Calculated properties

* CTe3S in Cm, No. 8: rev-vdW-DF2 lattice constant a 13.79 Å, lattice constant b 3.398 Å, lattice constant c 10.57 Å, density 5.881 g/cm³, mean distance to the nearest neighbour 2.371 Å, β of the conventional cell 103.2 °
* CuPt-ordered GaAlAs2 in R3m, +3% uniaxial strain along [0001]: GGA-PBE lattice constant a 4.047 Å, lattice constant c 20.51 Å, density 4.221 g/cm³, mean distance to the nearest neighbour 2.497 Å, shortest distance from As to its first shell of neighbours 2.492 Å, longest distance from As to its first shell of neighbours 2.545 Å
* BaSrZr2O6 in Amm2, No. 38, uniaxial strain ∥ [010]: +0.75%: GGA-PBEsol lattice constant a 8.308 Å, lattice constant b 5.928 Å, lattice constant c 5.881 Å, density 5.772 g/cm³, mean distance to the nearest neighbour 2.212 Å, shortest distance from Sr to its first shell of neighbours 2.703 Å
* YRe2SiC in Cmcm: GGA-PBEsol lattice constant a 3.918 Å, lattice constant b 10.84 Å, lattice constant c 7.221 Å, density 10.86 g/cm³, mean distance to the nearest neighbour 2.196 Å, shortest distance from Y to its first shell of neighbours 2.703 Å
* Zn3SeTe2 in I-4m2, No. 119: GGA-PBEsol lattice constant a 4.199 Å, lattice constant c 17.69 Å, density 5.647 g/cm³, mean distance to the nearest neighbour 2.546 Å, shortest distance from Zn to its first shell of neighbours 2.485 Å, longest distance from Zn to its first shell of neighbours 2.608 Å
* berthierite (FeSb2S4): r2SCAN meta-GGA lattice constant a 11.29 Å, lattice constant b 3.643 Å, lattice constant c 13.85 Å, density 4.982 g/cm³, mean distance to the nearest neighbour 2.365 Å, shortest distance from Fe to its first shell of neighbours 2.251 Å; vs experiment: a = 11.423, b = 3.765, c = 14.174 Å (diffraction, on the paper's own axes), density 4.64 g/cm³ (berthierite)
* RbFeRhF6 in Imma, No. 74: PBE+U lattice constant a 7.384 Å, lattice constant b 7.443 Å, lattice constant c 10.72 Å
* TiRu3O8 in C2/m, No. 12, uniaxial strain ∥ [001]: -1%: r2SCAN meta-GGA lattice constant a 9.123 Å, lattice constant b 6.118 Å, lattice constant c 4.503 Å, density 6.331 g/cm³, mean distance to the nearest neighbour 1.939 Å, shortest distance from O to its first shell of neighbours 1.936 Å
* MgZn2Te3 in P3m1, No. 156, under 2 GPa pressure: GGA-PBE lattice constant a 4.371 Å, lattice constant c 10.79 Å, density 5.005 g/cm³, mean distance to the nearest neighbour 2.659 Å, mean distance from the Te site to its 4 nearest neighbours 2.684 Å
* FeCoB2 in P21/m, No. 11, uniaxial strain ∥ [001]: +3%: GGA-PBEsol lattice constant a 3.905 Å, lattice constant b 2.967 Å, lattice constant c 5.362 Å, density 7.293 g/cm³, mean distance to the nearest neighbour 1.950 Å, shortest distance from Co to its first shell of neighbours 2.103 Å
* Co2HfSi2 in I4/mmm, No. 139, (001) plane strained biaxially by -3%: GGA-PBE lattice constant a 3.624 Å, lattice constant c 9.858 Å, density 9.044 g/cm³, mean distance to the nearest neighbour 2.344 Å, shortest distance from Hf to its first shell of neighbours 2.818 Å, longest distance from Hf to its first shell of neighbours 3.059 Å
* NbWAl10 in R-3, -1% uniaxial strain along [0001]: r2SCAN meta-GGA lattice constant a 4.958 Å, lattice constant c 26.09 Å, density 4.903 g/cm³, mean distance to the nearest neighbour 2.699 Å, shortest distance from Al to its first shell of neighbours 2.693 Å, longest distance from Al to its first shell of neighbours 2.932 Å
* CdZnSeTe in R3m, No. 160: GGA-PBE lattice constant a 4.368 Å, lattice constant c 21.36 Å, density 5.425 g/cm³, mean distance to the nearest neighbour 2.578 Å, shortest distance from Te to its first shell of neighbours 2.673 Å, longest distance from Te to its first shell of neighbours 2.845 Å
* ordered Cd0.2Hg0.8S in R3m, No. 160, (0001) plane strained biaxially by -0.8%: GGA-PBEsol lattice constant a 4.117 Å, lattice constant c 51.13 Å, density 7.137 g/cm³, mean distance to the nearest neighbour 2.530 Å, shortest distance from S to its first shell of neighbours 2.520 Å, longest distance from S to its first shell of neighbours 2.538 Å
* ordered Hf0.5Zr0.5O2 in Pmmn, No. 59: GGA-PBEsol lattice constant a 3.569 Å, lattice constant b 3.569 Å, lattice constant c 10.31 Å, density 8.440 g/cm³, mean distance to the nearest neighbour 2.067 Å, shortest distance from Zr to its first shell of neighbours 2.072 Å
* PdSe in P42/m, +1.5% biaxial strain in the (001) plane: GGA-PBE lattice constant a 6.940 Å, lattice constant c 6.906 Å, density 7.404 g/cm³, mean distance to the nearest neighbour 2.477 Å, shortest distance from Pd to its first shell of neighbours 2.467 Å, longest distance from Pd to its first shell of neighbours 2.512 Å; vs experiment: unstrained PdSe (B34, P42/m): a = 6.73, c = 6.91 Å; unstrained PdSe (P42/m): density 7.8 g/cm³